PdPtSi₂ (Pmn2₁) | PBE | formation enthalpy -0.6 eV atom⁻¹
Ti2ZnSn (Pmmm), at 3 GPa | PET-OMat-S (machine-learned potential) (remark: without LO-TO splitting) | highest Γ-point phonon frequency 259 cm⁻¹
SnHf₂S₃Se₃, 2D slab | HSE06@PBE | IP 6.5 eV
ordered Hf₀.₇₅Ti₀.₂₅O₂ (P-43m) | PBEsol | calculated bandgap energy 3.3 eV
As₂Sb₂SeTe₅ (Pm), +1% biaxial strain in the (001) plane, other dimensions held | PBE+D3(BJ) | strain energy 1.780 meV atom⁻¹ | mean in-plane stress (negative in compression) 1.010 GPa
zinc-blende InAs (F-43m), -1% biaxial strain in the (001) plane | PBE+D3 (remark: without LO-TO splitting) | highest Γ-point phonon frequency 209 cm⁻¹; vs experiment: unstrained InAs (F-43m): highest zone-centre phonon 214.8 cm⁻¹
BiK₂CPO₇ (P2₁/m), +4.5% uniaxial strain along [100] | PBEsol | conduction-band effective mass 1.12 m₀
Al₄TiCo₂ (Cm) | PBEsol | formation enthalpy -0.4 eV atom⁻¹
AlInO₃ (R3c), +0.5% biaxial strain in the (11-20) plane | MACE-MPA-0+D3(BJ) (machine-learned potential) | volume per atom 10 Å^3/atom
InMn₃C (Pm-3m), no spin | revPBE (remark: doubtful: it includes the strain energy of another functional's geometry) | ΔE vs. FM start 230.8 meV per Mn atom
WSSe, 2D slab | HSE06@PBE (remark: doubtful) | electron affinity (EA) 2.9 eV
AlGa₂BAs₄ (Pm) | MACE-MPA-0 (machine-learned potential) (remark: without LO-TO splitting) | highest Γ-point phonon frequency 404 cm⁻¹
IrRu (R-3m) | WC | DOS within ~0.2 eV of EF 0.906 states/eV per atom | mean magnitude of the group velocity on the Fermi surface 6.982 10⁵ m/s
fluorite-type LaH2 (Fm-3m) | PBEsol | elastic stiffness constant C44 47.84 GPa | νH 0.290 | speed of sound (longitudinal, polycrystalline) 4.544 km s⁻¹ | transverse acoustic velocity vT in polycrystalline form 2.470 km s⁻¹ | Debye temperature ΘD from the average sound velocity 335.9 K; vs experiment: Debye temperature 348 K (calorimetric, low-temperature heat capacity)
TiMg₂SiO₆ (R3), at 6 GPa | LDA | calculated direct gap Eg,dir 3.454 eV
InAlN2 (P3m1), at 6 GPa | PBE+D3(BJ) | calculated bandgap energy 1.0 eV; vs experiment: Al0.5In0.5N (alloy, wurtzite, P63mc): optical gap 2.56 eV (film, sputtered on sapphire, degenerate n-type 10^20-10^21 cm-3, Burstein-Moss shifted)
bcc indium, +2% uniaxial strain along [111], other dimensions held | BLYP | DOS within ~0.2 eV of EF 0.542 states/eV per atom | mean magnitude of the group velocity on the Fermi surface 11.80 10⁵ m/s | strain energy 0.205 meV atom⁻¹ | uniaxial normal stress (compression negative) 0.281 GPa
WNb3 (Pmma) | PET-OMAD-S (machine-learned potential) (remark: without LO-TO splitting) | highest Γ-point phonon frequency 237 cm⁻¹
Ga₄ZnMgO₈ (F-43m) | r²SCAN | directionally averaged hole effective mass (harmonic mean) 2.427 m₀
Fe₃Mn (C2/m), +4.5% uniaxial strain along [001] | RPBE | net spin moment 0.0 μB/atom
Zn₄Cd₄S₇Se (P3m1) | PET-OMat-S (machine-learned potential) | bulk elastic modulus 57 GPa
trigonal tellurium (P3₁21), +1% biaxial strain in the (0001) plane | LDA (remark: without LO-TO splitting) | highest Γ-point phonon frequency 126 cm⁻¹; vs experiment: unstrained Te (crystalline tellurium (helical chains), P3121): highest zone-centre phonon 144 cm⁻¹ (Raman spectroscopy)
Sn₂Ru₂Ho (I4/mmm) | r²SCAN | net spin moment 0.7 μB/atom
ordered Cd₀.₇₅Zn₀.₂₅S (Cm), -1.2% uniaxial strain along [100] | HSE06@PBE | calculated bandgap energy 2.3 eV
Ba2ZnSeO6 (Fm-3m), on the lattice of Ba2ZnTeO6 | PBE (remark: without LO-TO splitting) | highest Γ-point phonon frequency 534 cm⁻¹
Zr₂Sr₂O₃Te₃ (Pmmm) | SevenNet-0 (machine-learned potential) | volume per atom 25 Å^3/atom
NiRu (R-3m), +0.75% biaxial strain in the (0001) plane | PET-MAD-S 1.6 (machine-learned potential) | volume per atom 12 Å^3/atom
Ta10Ge5Si (Fmm2) | PBEsol | calculated bandgap energy 0.0 eV
h-BN (P63/mmc), +2.25% shear strain between [11-20] and [1-100] | GFN1-xTB (tight binding) (remark: doubtful) | directionally averaged hole effective mass (harmonic mean) 1.253 m₀
MgZn5S3Se3 (P3m1) | TPSS (remark: doubtful: it includes the strain energy of another functional's geometry) | formation enthalpy -0.8 eV atom⁻¹
cesium strontium chloride (Cm) | PBEsol | ρ_calc 3.049 g/cm^3 | nearest-neighbor distance averaged over all atoms 2.980 Å | lattice parameter a 7.957 Å | b-axis lattice constant 7.939 Å | lattice parameter c 5.636 Å | conventional unit cell angle β 90.50 degrees
TiZrSr₂O₆ (P4/mmm) | rigid-ion Morse (force field) | volume per atom 13 Å^3/atom